| crystal | symmetry | case | method | remark | result | experiment |
|---|---|---|---|---|---|---|
| InGaAl2S5O | P1, No. 1 | ε_biax = -1.5% in the (001) plane | HSE | - | calculated minimum vertical band gap 2.745 eV | - |
| BeCo3O4 | I-42m, No. 121 | - | AM05 | not the ground state; doubtful: it includes the strain energy of another functional's geometry | formation enthalpy -1.04 eV atom⁻¹ | - |
| CdBr2 | - | free-standing 2D crystal | GGA-PBEsol | doubtful | mh* (harmonic average over directions) 0.839 m0 | - |
| ordered Al2S1.5Se1.5 | P2/m, No. 10 | - | PBE+D3(BJ) | doubtful | mh* (harmonic average over directions) 0.573 m0 | - |
| Li2SiO3 | Cmc21, No. 36 | ε_biax = -1.2% in the (001) plane | r²SCAN | - | volume per atom 9.6 Å³/atom | unstrained Li2SiO3 (Cmc21): volume = 9.83 Å³/atom (298 K, diffraction) |
| ordered Mg0.5Zn0.5O | Pmn21, No. 31 | - | GGA-PBE | - | incompressibility 121 GPa | - |
| ZrTi3Si3Ge | Pm, No. 6 | ε_biax = +0.8% in the (001) plane | GGA-PBEsol | - | unit cell dimension a 5.122 Å; lattice parameter b 3.715 Å; cell length c 6.590 Å; mass per unit volume 5.187 g/cm3; mean NN distance 2.532 Å; shortest Zr–neighbor distance in the first coordination shell 2.632 Å | - |
| Sr2Ni7Cd3O14 | C2/m, No. 12 | - | PBE+U | - | unit cell dimension a 11.71 Å; lattice parameter b 5.786 Å; cell length c 9.404 Å; conventional unit cell angle β 91.90 degrees | - |
| ZnGeN2 | P-6m2, No. 187 | - | vdW-DF-cx | doubtful | mean density of states in a window of roughly ±0.2 eV centred on EF 0.339 states/eV per atom | - |
| LiPtAuGa | F-43m, No. 216 | - | GGA-PBE | - | mean density of states in a window of roughly ±0.2 eV centred on EF 0.339 states/eV per atom; mean Fermi speed 9.805 10⁵ m/s | - |
| BaCa3Al2Nb2O12 | I4mm, No. 107 | - | SevenNet-l3i5 (machine-learned potential) | without LO-TO splitting | maximum zone-center phonon frequency (no LO-TO splitting) 929 cm^-1 | - |
| InSrH3 | Pm-3m | on the lattice of LiSrH3 | GGA-PBEsol | - | calculated VBM–CBM gap 0.00 eV | - |